1. Ru7B3 (P63mc): r²SCAN unit cell dimension a 7.459 angstrom, cell length c 4.705 angstrom; vs lab value: a = 7.467, c = 4.713 Å (hexagonal Ru7B3, X-ray diffraction)
2. Ti3Ir2CuGaAl2 (Amm2), neutral Ga-on-Ir antisite, 27-atom cell, from the pure elements: MS-PBEl (remark: doubtful: it includes the strain energy of another functional's geometry) formation enthalpy 1.53 eV
3. Sr$_{2}$YO$_{3}$ (C2/m): r²SCAN density of electronic states g(E) within roughly 0.4 eV on either side of the Fermi level 0.227 states/eV per atom
4. Sc$_{2}$NbPt$_{9}$ (P4/mmm), Sc-site Lu, 1-in-4 replacement: PBEsol+SOC density of electronic states g(E) within roughly 0.4 eV on either side of the Fermi level 0.407 states/eV per atom
5. MnWIr$_{6}$ (P$\bar{6}$m2): LDA (remark: not the ground state) density of electronic states g(E) within roughly 0.4 eV on either side of the Fermi level 0.794 states/eV per atom, electron spin polarization in an energy window around E$_{F}$ 37.14 %, maximum atom-resolved spin moment 2.486 μB
6. CuInCrS$_{4}$ (Imma), Cu-site Fe, 1-in-4 replacement: HSE06 substitutional energy -1.76 eV
7. HfFeGe (P4/nmm), (001) face, t$_{film}$ = 18.7 Å: N12 (remark: doubtful: it includes the strain energy of another functional's geometry) E$_{surf}$ 1.27 J m⁻²
8. BaInGaO$_{4}$ (Imma): r2SCAN+D4 (remark: doubtful: it includes the strain energy of another functional's geometry) heat of formation -2.17 eV/atom
9. MgRh$_{2}$Ni (I$\bar{4}$m2), (100) face, t$_{film}$ = 7.5 Å: vdW-DF density of electronic states g(E) within roughly 0.2 eV on either side of the Fermi level 1.273 states/eV per atom
10. Pu$_{2}$Ir$_{3}$Rh$_{3}$B$_{4}$ (P6/mmm), Pu-site Y (next to 6 B, 2 Pu and 12 Rh), 1-in-4 replacement: PBEsol unit cell dimension a 5.435 angstrom, cell length c 12.24 angstrom, average bond length at the dopant site (20 nearest neighbors) 3.115 angstrom, relative change in mean atomic volume 0.168 %
11. Pt$_{3}$Ni$_{3}$Ge$_{4}$ (Amm2), neutral Ge-site vacancy (next to 4 Ni and 4 Pt), 30-site supercell: r²SCAN density of electronic states g(E) within roughly 0.4 eV on either side of the Fermi level 0.427 states/eV per atom
12. Mg4Ag5Zn (P4/mmm), (110) surface, 9.2 Å film: HSE06 (remark: doubtful: it includes the strain energy of another functional's geometry) E$_{surf}$ 0.88 J m⁻²